According to PBEsol, orthorhombic ordered PbSe0.5Te0.5 [Pmc2_1] has a lattice parameter a of 4.341 Å, a lattice constant b of 7.539 Å, a lattice parameter c of 7.837 Å, a theoretical density of 8.040 g cm⁻³ and an average nearest-neighbor distance of 3.001 Å.
According to r2SCAN, orthorhombic PtSn4 [Ccce] (ε_biax = -1.2% in the (001) plane) has a lattice parameter a of 6.392 Å, a lattice constant b of 11.39 Å, a lattice parameter c of 6.491 Å, a theoretical density of 9.418 g cm⁻³, an average nearest-neighbor distance of 2.790 Å and a shortest center-to-vertex distance in the Sn coordination polyhedron of 2.790 Å. As measured, PtSn4 (Ccce) has a = 6.404, b = 11.309, c = 6.365 Å (single crystal, 100 K, single-crystal X-ray diffraction, on the paper's own axes).
At the rev-vdW-DF2 level, monoclinic ordered PdSe0.5S1.5 [Pc] (ε_biax = +0.8% in the (001) plane) shows a lattice parameter a of 7.434 Å, a lattice constant b of 5.639 Å, a lattice parameter c of 5.671 Å, a theoretical density of 5.421 g cm⁻³, an average nearest-neighbor distance of 2.241 Å and a shortest center-to-vertex distance in the S coordination polyhedron of 2.103 Å.
According to PBE, Li2BiSbO6 [P4/m] (at 6 GPa) has a lattice parameter a of 5.448 Å, a lattice parameter c of 4.007 Å, a theoretical density of 6.153 g cm⁻³ and an average nearest-neighbor distance of 2.064 Å.
At the PBEsol level, ZrTa4C5 [R-3m] shows a lattice parameter a of 3.167 Å, a lattice parameter c of 38.83 Å, a theoretical density of 12.92 g cm⁻³, an average nearest-neighbor distance of 2.229 Å, a shortest center-to-vertex distance in the C coordination polyhedron of 2.217 Å and a longest center-to-vertex distance in the C coordination polyhedron of 2.303 Å.
At the PBE level, Sr3Ti2SnO9 [P4/mmm] shows a lattice parameter a of 4.006 Å, a lattice parameter c of 11.97 Å, a theoretical density of 5.370 g cm⁻³, an average nearest-neighbor distance of 2.140 Å, a shortest center-to-vertex distance in the O coordination polyhedron of 1.941 Å and a longest center-to-vertex distance in the O coordination polyhedron of 2.092 Å.
According to PBE, orthorhombic Mn5Rh6CoC3 [Pmma] has a lattice parameter a of 10.54 Å, a lattice constant b of 2.785 Å and a lattice parameter c of 12.55 Å.
At the r2SCAN level, trigonal NbTi2W3N6 [P3m1] shows a lattice parameter a of 2.872 Å, a lattice parameter c of 16.94 Å, a theoretical density of 11.31 g cm⁻³, an average nearest-neighbor distance of 2.165 Å, a shortest center-to-vertex distance in the Ti coordination polyhedron of 2.127 Å and a longest center-to-vertex distance in the Ti coordination polyhedron of 2.130 Å.